First-principles data

1. Ru-Rh-Ni compound Ru2Rh4Ni5 in P-1: DFT (LDA) density of states within about 0.4 eV of the Fermi level 1.478 states/eV per atom
2. Cu2HPSe4 in P1: GW (G0W0 from r²SCAN) calculated band gap 1.0 eV
3. Hf-Ru-Zn compound Hf4Ru5Zn in P4/mmm: DFT-PBEsol volume 16 Å³/atom
4. Al3In2P2Sb3 in R3m: LAK calculated band gap 0.3 eV
5. C52H46O4 in P-1, at 4 GPa: r²SCAN+D3(BJ) (remark: doubtful: the cell isn't fully relaxed) volume 8 Å³/atom; vs experiment: C52H46O4 (P-1) at ambient pressure: volume = 9.51 Å³/atom (100 K, diffraction)
6. Rh6PtCu in C2/m: r²SCAN+rVV10 (remark: doubtful: it includes the strain energy of another functional's geometry) formation energy 0.0 eV/atom
7. BaGa2Se2Te2 in Cccm: DFT-PBEsol (remark: without LO-TO splitting) highest zone-center phonon frequency 258 cm-1
8. C6H2Cl2O4 in P2_1/c, at 3 GPa: r²SCAN+D3(BJ) lowest optical phonon at the zone centre (negative if imaginary) 82.64 cm⁻¹
9. Na2TlNbO4 (sodium thallium niobium oxide) in I-42m, +2% biaxial strain in the (110) plane: DFT-HSE06 calculated smallest direct gap 4.701 eV, hole mass (harmonic mean over directions) 2.385 m_e
10. La2ScAlO6 (lanthanum scandium aluminum oxide) in P-6m2: SevenNet-0 (machine-learned potential) lowest optical phonon at the zone centre (negative if imaginary) 59.72 cm⁻¹
11. As3Ga2In4P3 in P3m1: GAM volume 27 Å³/atom
12. La-Hf-Rh-Sn compound La2HfRh4Sn3 in P-4m2: BEEF-vdW volume 22 Å³/atom
13. HfO3 in Cmcm: DFT (LDA) mean electron effective mass 0.98 m_e
14. C12H30I4N2 in C2/m, at 1.5 GPa: DFT-PBEsol (remark: doubtful) hole mass (harmonic mean over directions) 5.626 m_e
15. RbMnS2 (rubidium manganese sulfide) in I-4m2: DFT (LDA) (remark: not the ground state; doubtful) volume 21 Å³/atom
16. Zr-Co compound ZrCo3 in Pm-3m: DFT-PBEsol net magnetic moment 0.7 μB/atom
17. Au-Ni-In compound Au3Ni4In2 in C2/m, -2% biaxial strain in the (001) plane: PET-OMAD-S (machine-learned potential) volume 14 Å³/atom
18. Br4P3SbZn4 in Cm: DFT (LDA) calculated smallest direct gap 0.253 eV
19. InGaZnO4 (indium gallium zinc oxide) in R3m, +1.5% shear strain between [11-20] and [1-100]: DFT-r2SCAN mean electron effective mass 0.22 m_e; vs experiment: unstrained InGaZnO4 (R-3m): electron mass = 0.2 m_e (Seebeck coefficient against carrier density)
20. BaO6Sb4 in P4/mmm: DFT-HSE06 calculated band gap 0.0 eV
21. C4Hf2SiZr in P3m1, P3m1 order with 40% unlike pairs: DFT-PBEsol volume 14 Å³/atom
22. BeCd5Te6 (beryllium cadmium telluride) in P3m1: PET-OMat-S (machine-learned potential) lowest optical phonon at the zone centre (negative if imaginary) 19.37 cm⁻¹
23. La2PdNiSb2 (lanthanum palladium nickel antimonide) in P-6m2: AM05 formation energy -1.0 eV/atom
24. Nb5Pd in Cmmm: SevenNet-0 (machine-learned potential) lowest optical phonon at the zone centre (negative if imaginary) 62.13 cm⁻¹
25. In2ZrCl6 (indium zirconium chloride) in P-31m, at 1.5 GPa: SCAN0 calculated smallest direct gap 3.533 eV
26. Mg7MnO8 in P4/mmm: rigid-ion Morse (force field) lowest optical phonon at the zone centre (negative if imaginary) 159.0 cm⁻¹
27. Nb-V-Mo compound NbV8Mo in C2/m: MS-B86bl density of states within about 0.2 eV of the Fermi level 1.409 states/eV per atom
28. L12 TiPt3 in Pm-3m, -3% uniaxial strain along [110]: PBEsol+DMFT calculated band gap 0.0 eV
29. IrNi5 in P-62m: WC density of states within about 0.2 eV of the Fermi level 1.619 states/eV per atom, spin polarisation near the Fermi level -51.18 %, largest spin moment on one atom 0.718 μB
30. Nb-Ru-Co compound NbRu2Co in Pmm2: DFT-r2SCAN density of states within about 0.2 eV of the Fermi level 1.032 states/eV per atom
31. ZrTa2C3 (zirconium tantalum carbide) in I4/mmm, -1.2% uniaxial strain along [100]: optB88-vdW density of states within about 0.2 eV of the Fermi level 0.303 states/eV per atom
32. CIn4Cl6O in R3m, at 1 GPa: r²SCAN+D3(BJ) (remark: doubtful) mean electron effective mass 0.54 m_e